Computed values

LDA run on beta-O (space group R-3m), +1% biaxial strain in the (0001) plane finished: CBM effective mass = 2.59 mₑ
rVV10 run on C14H22CuN4 (space group No. 2), at a pressure of 1 GPa (remark: doubtful: the cell isn't fully relaxed) finished: CBM effective mass = 4.17 mₑ
vdW-DF-cx run on delafossite CuInO2, [0001]–[11-20] shear strain: +2.25% finished: CBM effective mass = 0.49 mₑ
TASK run on Ag2HgSiSTe3 (space group No. 8) (remark: doubtful) finished: CBM effective mass = 0.23 mₑ
r2SCAN run on Cs4CdSc2Cl12 (space group No. 166), [11-20]–[1-100] shear strain: +3.38% (remark: doubtful) finished: CBM effective mass = 2.38 mₑ
r2SCAN run on SnSi5 (space group No. 155) finished: CBM effective mass = 0.27 mₑ
LDA run on Na2TlInCl4 (space group No. 74) finished: CBM effective mass = 0.56 mₑ
HSE06+D3(BJ) run on F (space group Pbca) finished: CBM effective mass = 3.05 mₑ
r2SCAN run on LaInS3 (space group No. 36) finished: CBM effective mass = 0.46 mₑ
PBEsol run on 15R-ZnS, biaxial ε∥ = +1.5%, (0001) plane finished: CBM effective mass = 0.17 mₑ [expt.: unstrained ZnS (phase not stated): electron mass = 0.27 m_e (300 K, zincblende and wurtzite not distinguished)]
PBEsol run on As4GeS8 (space group F-43m), at 4.5 GPa finished: CBM effective mass = 0.28 mₑ
PBEsol run on wurtzite CdTe (space group No. 186), [11-20]–[1-100] shear strain: +2.4% finished: CBM effective mass = 0.06 mₑ [expt.: unstrained CdTe (F-43m): electron mass = 0.096 m_e]
HSEsol run on BaAgAlF6 (space group No. 149) finished: CBM effective mass = 0.60 mₑ
LDA run on RbLi2BrCl2 (space group No. 71), +0.8% [010] uniaxial strain finished: CBM effective mass = 0.38 mₑ
HSE12s run on C16H10HgN4O2 (space group P-1) finished: CBM effective mass = 0.98 mₑ
rSCAN run on AsF3 (space group No. 194) finished: CBM effective mass = 1.42 mₑ